4H-germanium by Tersoff (force field) → volume 23 Å³/atom [observed: Ge (Fd-3m): volume = 22.63 Å³/atom (298 K, diffraction)]
tetragonal PtNiGa$_{2}$ (P4/mmm, #123) by PET-OMat-S (machine-learned potential) → volume 14 Å³/atom
Mg5Hg3S4Se4 (R3m) by PET-OMat-S (machine-learned potential) → volume 26 Å³/atom
monoclinic ordered Zr$_{0.75}$Ti$_{0.25}$PtSi (Pm, #6) by PET-MAD-S 1.6 (machine-learned potential) → volume 16 Å³/atom
trigonal ordered MoSe$_{0.25}$Te$_{1.75}$ (P3m1, #156) by DFT-LDA → volume 24 Å³/atom
HfZrSe4 (Pc) by DFT (PBE) → volume 23 Å³/atom
MgHgSe2 (P3m1) by DFT-LDA → volume 27 Å³/atom
wurtzite aluminum antimonide by r²SCAN+D4 → volume 29 Å³/atom [observed: AlSb (F-43m): volume = 28.86 Å³/atom (diffraction)]
orthorhombic SnSi$_{2}$O$_{6}$ (C222, #21) by revPBE → volume 17 Å³/atom
ZrTiSi2 (Pmn21), +3% uniaxial strain along [100] by DFT (PBE) → volume 17 Å³/atom
hexagonal NaZnCO$_{3}$F (P$\bar{6}$m2, #187), at a pressure of 2 GPa by r2SCAN meta-GGA → volume 11 Å³/atom
monoclinic Ta$_{2}$MoC$_{3}$ (C2/m, #12), [001] axis strained uniaxially by +1.5% by PET-OMat-S (machine-learned potential) → volume 11 Å³/atom
TlTe (I4/mcm) by r2SCAN meta-GGA → volume 34 Å³/atom [observed: volume = 32.37 Å³/atom (diffraction)]
trigonal InGaAlP$_{3}$ (P3m1, #156) by SevenNet-0 (machine-learned potential) → volume 23 Å³/atom
monoclinic ordered In$_{0.5}$Ga$_{0.25}$Al$_{0.25}$As (Cm, #8) by DFT (PBEsol) → volume 25 Å³/atom
tetragonal K$_{4}$SrSe$_{2}$F$_{2}$ (P4/mmm, #123), [001] axis strained uniaxially by +1.2% by DFT-LDA → volume 33 Å³/atom
beta-quartz silica by SevenNet-l3i5 (machine-learned potential) → volume 14 Å³/atom [observed: volume = 13.23 Å³/atom (diffraction)]
hexagonal Ru$_{9}$Pt (P$\bar{6}$m2, #187) by GFN1-xTB (tight binding) → volume 15 Å³/atom
rhombohedral ordered Sc$_{0.8}$In$_{0.2}$N (R$\bar{3}$m, #166) by MACE-MPA-0 (machine-learned potential) → volume 12 Å³/atom
WC-type vanadium nitride by rSCAN → volume 9 Å³/atom [observed: VN (Fm-3m): volume = 8.79 Å³/atom (diffraction)]
10H-zinc sulfide, [0001] axis strained uniaxially by +3% by DFT-LDA → volume 19 Å³/atom [observed: unstrained ZnS (10-layer polytype, P63mc): volume = 19.76 Å³/atom (diffraction)]
orthorhombic NbCoAl (Amm2, #38), [010] axis strained uniaxially by -1% by DFT (PBEsol) → volume 14 Å³/atom
monoclinic ordered Al$_{0.5}$Ga$_{0.5}$P$_{0.75}$As$_{0.25}$ (Pm, #6), [100] axis strained uniaxially by -1.6% by DFT (PBE) → volume 22 Å³/atom
trigonal In$_{2}$SbAlAs$_{4}$ (P3m1, #156) by DFT (PBEsol) → volume 28 Å³/atom
orthorhombic TiTa (Cmmm, #65) by DFT (PBEsol) → volume 17 Å³/atom
BC8 carbon, under biaxial strain of -1.2% in the (110) plane by r2SCAN meta-GGA → volume 5 Å³/atom [observed: unstrained C (Fd-3m): volume = 5.67 Å³/atom (293 K, diffraction)]
Zr8CN7 (C2/m), +2.4% uniaxial strain along [100] by PET-MAD-S 1.6 (machine-learned potential) → volume 12 Å³/atom
rhombohedral ordered AlP$_{0.5}$As$_{0.5}$ (R3m, #160) by PET-OMat-S (machine-learned potential) → volume 22 Å³/atom
monoclinic Pb$_{7}$S$_{6}$Se (C2/m, #12), [001] axis strained uniaxially by +1% by r2SCAN meta-GGA → volume 27 Å³/atom
AuCu3-type LaPd$_{3}$, under biaxial strain of -1% in the (001) plane by DFT (PBEsol) → volume 18 Å³/atom [observed: unstrained LaPd3 (Pm-3m): volume = 18.85 Å³/atom (diffraction)]
trigonal SiNb$_{2}$N$_{3}$ (P$\bar{3}$m1, #164) by DFT (PBE) → volume 10 Å³/atom
monoclinic CoPtNi$_{2}$ (P2/m, #10) by DFT (PBEsol) → volume 12 Å³/atom